DFT results

| Formula | Space group | System | Method | Remark | Result | lab value |
|---|---|---|---|---|---|---|
| Si3Ge2Sn | P3m1 | - | PET-OMat-S (machine-learned potential) | - | elastic stiffness c44 38.33 GPa; Poisson's ratio (Voigt–Reuss–Hill average) 0.225; empirical Vickers hardness estimate 6.436 GPa | - |
| Ba3SrF4I4 | - | 2D form | PBE0@PBE | doubtful | ionization energy 7.87 eV | - |
| MoSeTe | Cm | 2D form, 2-layer-thick film | PBE+D3(BJ) | - | cleavage energy 0.62 J m⁻² | - |
| SnGeO4 | Pnc2 | - | SevenNet-0 (machine-learned potential) | - | atomic volume 11.0 A^3/atom | - |
| ScSi2NbTe8 | Cm | - | r²SCAN | - | computed E_gap 0.00 eV | - |
| Sn2PtS3Se3 | Cm | point defect Se_{S}^0 (site 2 of 3), periodic cell with 36 atoms | r²SCAN+rVV10 | - | computed maximum gap around the Fermi energy 1.213 eV; computed E_gap (HOMO-LUMO) 1.213 eV | - |
| zinc-blende GaSb | F-43m | - | GGA-PBE | - | atomic volume 30.0 A^3/atom | - |
| InBAsBi | R3m | - | r²SCAN | - | electronic density of states near the Fermi level (within about 0.4 eV) 0.060 states/eV per atom | - |
| PdTeSe | P3m1 | (11-20) surface, film thickness 9.7 Å | GGA-PBEsol | - | E_surf 0.77 J m⁻² | - |
| Sn2GeSiO8 | Cmmm | neutral Sn vacancy, 24-atom cell | HSE06+D3(BJ) | - | computed maximum gap around the Fermi energy 1.893 eV; computed E_gap (HOMO-LUMO) 0.329 eV; total spin moment m_s of the cell 2 Bohr magnetons; highest spin moment of any atom 0.606 Bohr magnetons | - |
| Al2PAs | R3m | neutral As interstitial, 28-atom cell, from the pure elements | optB86b-vdW | doubtful: it includes the strain energy of another functional's geometry | defect formation energy 3.49 eV | - |
| GaAlO3 | P1 | neutral Ga vacancy (6-fold site), 30-atom cell | PBEsol+D3 | - | computed maximum gap around the Fermi energy 3.272 eV; computed E_gap (HOMO-LUMO) 0.000 eV | GaAlO3 (alloy, R-3c): band gap = 6.45 eV (film, XPS energy-loss onset) |